First-principles data

When PbSi2C3 (P6_3mc) is calculated with PBEsol, the calculated lowest direct bandgap is 1.117 eV.

We ran PBE0 on ordered BaZr0.5Ti0.5O3 (P4/mmm) and found that its calculated lowest direct bandgap is 4.114 eV.

We ran GW (G0W0@PBE) on yttrium monoaluminate (R-3) and found that its calculated lowest direct bandgap is 6.893 eV.

When TiP2S6 (Fdd2) is calculated with HSE06, the calculated lowest direct bandgap is 2.437 eV.

When a 2D sheet of zirconium(IV) molybdate (+2% biaxial strain in its plane) is calculated with HSE06@PBE, the calculated lowest direct bandgap is 5.120 eV.

We ran PBEsol on Li2ZrF6 (P-31m) (+1% biaxial strain in the (0001) plane, other dimensions held) and found that its calculated lowest direct bandgap is 6.923 eV.

We ran PBE on AlInGa4N6 (Cm) (+1.5% shear strain between [100] and [010]) and found that its calculated lowest direct bandgap is 1.489 eV.

When Pb2HfSnO6 (P4/mmm) (on the lattice of Pb2TiSnO6) is calculated with MS2, the calculated lowest direct bandgap is 2.594 eV.

We ran HSE03 on ordered InSe0.25S0.75 (Pm) and found that its calculated lowest direct bandgap is 1.992 eV.

When Ni2In-type dirubidium sulfide is calculated with GW (G0W0@LDA), the calculated lowest direct bandgap is 3.737 eV.

When MoSe1.5Te0.5 (alloy, P63/mmc) is measured, the optical gap is 1.42 eV (1 layer, photoluminescence peak). When ordered MoSe1.5Te0.5 (P3m1) (-2.25% biaxial strain in the (0001) plane, other dimensions held) is calculated with LDA, the calculated lowest direct bandgap is 1.141 eV.

We ran GW (G0W0@PBE) on In3P2As (P3m1) (+1.5% biaxial strain in the (0001) plane, other dimensions held) and found that its calculated lowest direct bandgap is 0.704 eV.